First-principles data

Q: What does GGA-PBEsol give for neutral C in an interstitial position (Cᵢ) in Ag₂In₅ intermetallic (C2/m) (28-atom simulation cell)?
A: The average DOS within approximately ±0.4 eV of the Fermi level is 0.390 states/eV per atom.

Task: estimate the rSCAN result for a neutral W vacancy in TaWCN (Pmm2) (32-atom cell).
Answer: average DOS within approximately ±0.4 eV of the Fermi level 0.244 states/eV per atom

Task: estimate the GGA-PBEsol result for As substituting for C (next to 3 Si and 1 Ta) in TaSiC2 (P3m1) (12.5% As).
Answer: average DOS within approximately ±0.4 eV of the Fermi level 0.297 states/eV per atom

Task: estimate the GGA-PBEsol result for Y substituting for Ba (next to 6 Al, 7 Ba, 2 Bi and 1 In) in Ba10InAl10Bi (Pmm2) (10% Y).
Answer: average DOS within approximately ±0.4 eV of the Fermi level 0.564 states/eV per atom

Q: What does GGA-PBE give for In₃AsSb₂ (P3̄m1)?
A: The average DOS within approximately ±0.4 eV of the Fermi level is 0.484 states/eV per atom.

Q: What does r²SCAN give for the tungsten molybdenum silicide W₂Mo₃Si₃ (C2/c)?
A: The average DOS within approximately ±0.4 eV of the Fermi level is 0.553 states/eV per atom.

Task: estimate the PBE+D3 result for a 2D sheet of copper aluminum sulfide CuAl₂S₄.
Answer: average DOS within approximately ±0.4 eV of the Fermi level 0.375 states/eV per atom

Task: estimate the GGA-PBE result for a sheet of Y4C4IBr3 (remark: doubtful).
Answer: average DOS within approximately ±0.4 eV of the Fermi level 0.239 states/eV per atom

Q: What does GGA-PBE give for As substituting for Si (site 5 of 7) in Ta2W2GeSi7 (Cm) (14.3% As)?
A: The average DOS within approximately ±0.4 eV of the Fermi level is 0.267 states/eV per atom.

Task: estimate the r²SCAN result for a neutral Ta self-interstitial (Taᵢ) in tantalum niobium carbide TaNbC (P3m1) (27-atom simulation cell).
Answer: average DOS within approximately ±0.4 eV of the Fermi level 0.346 states/eV per atom

Task: estimate the LDA result for substitutional I on the Se site (I_Se) (8-fold site) in copper selenide Cu₃Se₂ (Cmm2) (site fraction 1/12).
Answer: average DOS within approximately ±0.4 eV of the Fermi level 0.447 states/eV per atom

Task: estimate the GGA-PBE result for substitutional Ni on the Fe site (Ni_Fe) in FeSrCO₂ (P4/mmm) (site fraction 1/6).
Answer: average DOS within approximately ±0.4 eV of the Fermi level 0.395 states/eV per atom, DOS spin polarization near E_F -11.99 %, total spin magnetic moment of the cell 6.806 Bohr magnetons and maximum spin magnetic moment on a single atom 2.014 Bohr magnetons

Q: What does WC give for bcc Co?
A: The average DOS within approximately ±0.4 eV of the Fermi level is 1.465 states/eV per atom, the DOS spin polarization near E_F is -78.80 % and the maximum spin magnetic moment on a single atom is 1.800 Bohr magnetons.
When Co (Im-3m) is measured, the ordered moment is 1.7 μB (film, for Co).

Task: estimate the r²SCAN result for a neutral Al-on-Hf antisite (Al_Hf) in hexagonal Laves phase Al₂Hf (36-atom simulation cell).
Answer: average DOS within approximately ±0.4 eV of the Fermi level 0.361 states/eV per atom

Q: What does r2SCAN+rVV10 give for a neutral vacant Hf site (Va_Hf) (site 1 of 2) in hafnium zirconium carbide Hf₃ZrC₄ (Pmmm) (32-atom simulation cell)?
A: The average DOS within approximately ±0.4 eV of the Fermi level is 0.240 states/eV per atom.

Q: What does GGA-PBE give for the platinum germanide Pt₃Ge₂ (Cmcm)?
A: The average DOS within approximately ±0.4 eV of the Fermi level is 0.411 states/eV per atom.

Task: estimate the GGA-PBEsol result for Mo₃WTa₂C₃N₃ (P31m).
Answer: average DOS within approximately ±0.4 eV of the Fermi level 0.280 states/eV per atom

Q: What does GGA-PBE give for In5AlN2Sb4 (Pm)?
A: The average DOS within approximately ±0.4 eV of the Fermi level is 0.194 states/eV per atom.

Task: estimate the GGA-PBEsol result for Ti₂Na₂Sb₂O (I4/mmm).
Answer: average DOS within approximately ±0.4 eV of the Fermi level 0.489 states/eV per atom

Task: estimate the LDA result for substitutional Bi on the Ge site (Bi_Ge) in Si₂GeSn (P3m1) (site fraction 1/9).
Answer: average DOS within approximately ±0.4 eV of the Fermi level 0.198 states/eV per atom

Task: estimate the optB88-vdW result for Ga substituting for Sn in TiSnS2Se2 (P3m1) (1 in 4).
Answer: average DOS within approximately ±0.4 eV of the Fermi level 0.255 states/eV per atom

Task: estimate the LDA result for a neutral Sc-on-Ge antisite (Sc_Ge) in scandium gold germanide ScAuGe (P6₃mc) (36-atom simulation cell) (remark: doubtful: the average over energy may be far from the value at the Fermi level itself, and can even change the other way).
Answer: average DOS within approximately ±0.4 eV of the Fermi level 0.313 states/eV per atom

Q: What does r²SCAN give for AgAu₂In intermetallic (F222)?
A: The average DOS within approximately ±0.4 eV of the Fermi level is 0.262 states/eV per atom.

Q: What does r²SCAN give for substitutional Ti on the Ta site (Ti_Ta) in C11b Ni₂Ta (20% Ti substitution)?
A: The average DOS within approximately ±0.4 eV of the Fermi level is 0.420 states/eV per atom.

Q: What does GGA-PBE give for neutral B in an interstitial position (Bᵢ) in zirconium niobium nitride ZrNbN₂ (P6̄m2) (36-atom simulation cell)?
A: The average DOS within approximately ±0.4 eV of the Fermi level is 0.329 states/eV per atom.

Task: estimate the GGA-PBE result for substitutional Ru on the Co site (Ru_Co) in B2 CoSi (site fraction 1/16) (remark: doubtful: the average over energy may be far from the value at the Fermi level itself, and can even change the other way).
Answer: average DOS within approximately ±0.4 eV of the Fermi level 0.616 states/eV per atom and DOS spin polarization near E_F -31.07 %

Task: estimate the BLYP result for substitutional Co on the Fe site (Co_Fe) in marcasite FeTe₂ (25% Co substitution).
Answer: average DOS within approximately ±0.4 eV of the Fermi level 0.548 states/eV per atom

Q: What does SCAN give for SrPdPtAs2 (Cmme)?
A: The average DOS within approximately ±0.4 eV of the Fermi level is 0.471 states/eV per atom.

Q: What does GGA-PBEsol give for a neutral Mo-on-P antisite (Mo_P) (site 4 of 5) in tantalum tungsten molybdenum phosphide TaWMo₃P₅ (P3m1) (30-atom simulation cell)?
A: The average DOS within approximately ±0.4 eV of the Fermi level is 0.406 states/eV per atom.

Q: What does PBE+D3(BJ) give for a neutral vacant Se site (Va_Se) (site 1 of 4) in Sn₃GeSe₈ (C2/m) (24-atom simulation cell)?
A: The average DOS within approximately ±0.4 eV of the Fermi level is 0.218 states/eV per atom.

Q: What does PBE+D3 give for substitutional As on the P site (As_P) (site 3 of 3) in strontium copper phosphide Sr₂Cu₆P₅ (Fmmm) (site fraction 1/10)?
A: The average DOS within approximately ±0.4 eV of the Fermi level is 0.222 states/eV per atom.

Task: estimate the RPBE result for the cobalt tantalum sulfide CoTa₃S₆ (P6₃22).
Answer: average DOS within approximately ±0.4 eV of the Fermi level 0.461 states/eV per atom